## AlLi2S4Sc (C2)
DFT (r2SCAN) results
enthalpy of formation: -1.65 eV per atom

## orthorhombic Na$_{3}$InAs$_{2}$ (Ibam, orthorhombic)
r2SCAN+rVV10 results
cell volume per atom: 25.0 A^3/atom
measured: Na3InAs2 (P21/c): volume = 23.91 Å³/atom (diffraction)

## monoclinic HgCd$_{2}$ZnSb$_{4}$ (Pc, monoclinic)
hybrid DFT (HSE06) results
calculated VBM–CBM gap: 0.28 eV

## orthorhombic LuGa$_{2}$Al (Cmcm, orthorhombic)
phonons alone in r2SCAN, at 300 K results
electron mean free path λ at room temperature (r2SCAN): 10.5 nm

## HfSeS (R3m), (11-20) surface
r2SCAN+rVV10 results
surface formation energy: 0.87 J m-2

## LuWB4 (Pbam), (041) surface
DFT (r2SCAN) results
surface formation energy: 2.48 J m-2

## monoclinic ScTi(BO$_{3}$)$_{2}$ (P2$_{1}$/c, monoclinic)
hybrid DFT (HSE06) results
calculated direct band gap: 3.12 eV
crystal density: 3.60 g/cm³
E$_{hull}$ (compound itself excluded from the hull): -10 meV per atom

## rhombohedral Ba$_{3}$Ir$_{2}$O$_{9}$ (R3m, rhombohedral)
DFT (r2SCAN) results
cell volume per atom: 15.0 A^3/atom

## monoclinic Zn$_{9}$Ga$_{4}$Te$_{11}$ (Pm, monoclinic)
hybrid DFT (HSE06) results
calculated VBM–CBM gap: 0.72 eV

## Mg2N (R-3m), spin-orbit: if heavy
phonons alone in r2SCAN, at 300 K results
ρ$_{ph}$(300 K) from r2SCAN with any SOC correction: 24.08 μΩ·cm
electron λ$_{mfp}$ (300 K, r2SCAN, any SOC correction applied): 8.9 nm

## tetragonal W$_{5}$Re$_{3}$ (P$\bar{4}$m2, tetragonal)
DFT (r2SCAN) results
cell volume per atom: 15.6 A^3/atom

## monoclinic Cu$_{2}$ZnGeTe$_{3}$S (Cm, monoclinic)
r2SCAN+rVV10 results
photon-energy span of the hyperbolic band: 0.00 eV
chroma √(a*² + b*²): 4
CIE 1976 lightness (L*): 62
a* (redness/greenness): -1
yellowness (b*): -4
flat-surface absorptance averaged over the solar spectrum: 67 %

## rhombohedral NiPdO$_{2}$ (R$\bar{3}$m, rhombohedral)
DFT (r2SCAN) results
remark: the magnetic order is undecided
net magnetic moment μ: 0.26 μB per atom

## orthorhombic W$_{2}$OsIr (Pmm2, orthorhombic)
DFT (r2SCAN) results
bulk elastic modulus: 359 GPa

## VAg4Au4 (I4/mmm), double counting: fixed, bands: r2scan, kelvin: 600
r2SCAN+DMFT at 600 K with a fixed double counting, paramagnetic, with an assumed rate for phonons results
ρ(T = 600 K) calculated within DMFT: 73 μΩ·cm
thermopower at 600 K from DMFT: -15 μV/K

## tetragonal Sc$_{2}$SnSbTe$_{2}$ (P$\bar{4}$m2, tetragonal)
r2SCAN+rVV10 results
enthalpy of formation: -0.96 eV per atom